| Formula | Symmetry | System | Theory | Volume [A^3/atom] | expt. |
|---|---|---|---|---|---|
| trigonal Ga2Zr4CN | P-3m1, trigonal | - | PET-MAD-S 1.6 (machine-learned potential) | 16.6 | - |
| trigonal NbTaSi3C5 | P3m1, trigonal | at 6 GPa | r2SCAN+SOC | 11.6 | - |
| hexagonal AlTa2ZrC2 | P63/mmc, hexagonal | - | GGA-PBEsol | 13.7 | - |
| ZrTe | P-6m2 | - | SevenNet-0 (machine-learned potential) | 24.3 | volume 23.68 Å³/atom (diffraction) |